Calculated properties

orthorhombic Y2SeSTe in Imm2 / PET-OMAD-S (machine-learned potential) / mean atomic volume: 29.8 Å³ per atom
Au3Sn2 in Fdd2 / PBEsol / mean atomic volume: 20.6 Å³ per atom
Sc4PtAu2Zn in R-3m / PET-OMat-S (machine-learned potential) / mean atomic volume: 19.2 Å³ per atom
tetragonal AlGaCu in P4/nmm / PET-OMat-S (machine-learned potential) / mean atomic volume: 16.2 Å³ per atom
Ti10TaNbSb4 in I-42m / PET-MAD-S 1.6 (machine-learned potential) / mean atomic volume: 17.7 Å³ per atom
hcp Ag in P63/mmc / PBEsol / mean atomic volume: 16.7 Å³ per atom; vs lab value: volume = 17.81 Å³/atom (diffraction)
cubic Ta4Li3CsS12 in Im-3 / HSE06 / mean atomic volume: 19.7 Å³ per atom
Mo3FeAl2C2 in Cm / PET-OMat-S (machine-learned potential) / mean atomic volume: 12.7 Å³ per atom
monoclinic TiS2 in C2/m / LDA / mean atomic volume: 17.7 Å³ per atom; vs lab value: TiS2 (P-3m1): volume = 18.96 Å³/atom (diffraction)
tetragonal Ba4RbCs3As2Sb2 in I4mm / r2SCAN / mean atomic volume: 49.1 Å³ per atom
orthorhombic Ni2Co3Fe3 in Fmmm / MACE-MPA-0 (machine-learned potential) / mean atomic volume: 11.4 Å³ per atom
tetragonal Cu3SbTe4 in I-42m / PBEsol / mean atomic volume: 27.2 Å³ per atom
hexagonal MoZnN2 in P63mc / PBEsol / mean atomic volume: 10.4 Å³ per atom
tetragonal GaZn2Au in P4/mmm / r2SCAN / mean atomic volume: 15.9 Å³ per atom
monoclinic ZnLi2SiS4 in C2 / LDA / mean atomic volume: 18.6 Å³ per atom
hexagonal Ga3RuY3Ge2 in P-62m / PBEsol / mean atomic volume: 19.2 Å³ per atom